C9H8N2S5 (P-1): calculated and measured properties

Volume
- calculated, r²SCAN+rVV10: 12.71 Å³/atom
- expt.: 13.12 Å³/atom (120 K, diffraction)